Ge2Si3C3Sn2 (space group P3m1, No. 156), neutral carbon on the silicon site (site 3 of 3), 30-atom cell by PBE+D3(BJ) → density of states within about 0.4 eV of the Fermi level 0.076 states/eV per atom
4Hb-TaSe2, atomically thin sheet, 2 layers by optB86b-vdW (remark: doubtful) → work function 5.57 eV
rock salt MgSe, neutral magnesium vacancy defect, 54-atom cell by DFT (r2SCAN) (remark: doubtful) → net spin moment of the cell 0.457 μB, largest spin moment on one atom 0.025 μB
C14 MgZn2, cadmium on the magnesium site, 1 in 12 by DFT (PBEsol) → density of states within about 0.4 eV of the Fermi level 0.252 states/eV per atom
InGaSb2 (space group P3m1), (11-20) surface, 6.8 Å film by vdW-DF-cx → electron affinity 4.24 eV
NaC (space group I4_1/acd, No. 142) by DFT (PBEsol) → lattice constant a 6.703 Å, lattice constant c 12.47 Å, density 1.660 g/cm³, mean distance to the nearest neighbour 1.924 Å, shortest distance between two atoms 1.261 Å [experiment: a = 6.756, c = 12.688 Å (tetragonal), density 1.575 g/cm³ (288 K)]
Cd8Se7Te (space group P1, No. 1), neutral cadmium vacancy defect (site 7 of 8), 32-atom cell, from the pure elements by DFT (PBE) → defect formation energy 3.24 eV
MgC2 (space group I4/mmm), (001) surface, 16.9 Å film by DFT (r2SCAN) → surface energy 1.09 J/m²
β-Si3N4 (0001) (space group P6_3/m, No. 176), 4.4 Å film by DFT (PBE) → electron affinity 4.59 eV [experiment: Si3N4 (amorphous): electron affinity 2.1 eV]
TiNbC2 (space group R-3m, No. 166) by DFT (PBEsol) → density of states within about 0.2 eV of the Fermi level 0.314 states/eV per atom, mean Fermi velocity 6.223 10⁵ m/s
Pt3Au (space group Pm-3m) by EAM (force field) → volume 16.1 Å³ per atom
TiSb2 (101) (space group I4/mcm, No. 140), 4.3 Å film by DFT (PBEsol) → work function 4.53 eV
AlBSb2 (11-20) (space group R3m, No. 160), 8.0 Å film by WC (remark: doubtful: it includes the strain energy of another functional's geometry) → surface energy 0.52 J/m²
FeTe (space group Cmme, No. 67), indium on the iron site, under -2.4% of biaxial strain in the (001) plane, 1 in 16 by DFT (r2SCAN) (remark: doubtful: it includes the strain energy of another functional's geometry) → substitution energy 1.21 eV
B3Al2P5 (space group Cm, No. 8), titanium on the aluminum site (site 1 of 2), 1 in 6 by vdW-DF (remark: doubtful: it includes the strain energy of another functional's geometry) → substitution energy 0.96 eV
cubic GaSb by DFT (PBEsol) (remark: doubtful: the k-mesh, or the interpolation on it, may be too coarse) → shear modulus (Hill average) 20.93 GPa, Young's modulus (Hill average) 54.22 GPa, elastic constant C44 21.93 GPa, transverse speed of sound in a polycrystal 1.939 km/s, elastic Debye temperature 210.8 K [experiment: shear modulus 34.2 GPa (isotropic average of measured elastic constants), Young's modulus 85 GPa (polycrystal, 298 K), C44 43.2 GPa (cubic), transverse speed of sound 2.52 km/s, Debye temperature 265 K]